Computed values

## ordered WS0.75Se1.25 (space group No. 156), (0001) biaxial strain, ε = -1.2%
PET-OMAD-S+D3(BJ) (machine-learned potential) results
energy difference ΔE with respect to the unstrained lattice: 4.654 meV per atom
mean biaxial stress (tension positive): -3.535 GPa

## Zr6PtPd (space group Pm-3)
TM results
mean atomic volume: 20.0 Å3/atom

## BaCu3O4 (space group No. 65), [001] axis strained uniaxially by +1.5%
hybrid DFT (HSE06) results
remark: doubtful
largest on-site spin moment: 0.646 μB

## H4NF (space group No. 186)
PET-OMat-S+D3(BJ) (machine-learned potential) results
mean atomic volume: 10.0 Å3/atom
measured: volume 10.17 Å³/atom (diffraction)

## GaAlBAs3 (space group C2221)
DFT (PBEsol) results
harmonic average of the effective mass of holes over crystal directions: 0.208 mₑ
polycrystalline shear modulus in the Voigt-Reuss-Hill approximation: 55.90 GPa
VRH Young's modulus: 138.0 GPa
ν (Hill average): 0.234
hardness (Vickers, empirical estimate): 8.441 GPa

## IrRhZnGa (space group No. 216)
optB86b-vdW results
E_form: -0.48 eV/atom

## Ba2SrO3 (space group No. 63)
DFT (r2SCAN) results
ε(0): 19.7

## HfTa3Ti6Ir2 (space group No. 160)
DFT (PBEsol) results
mean atomic volume: 16.5 Å3/atom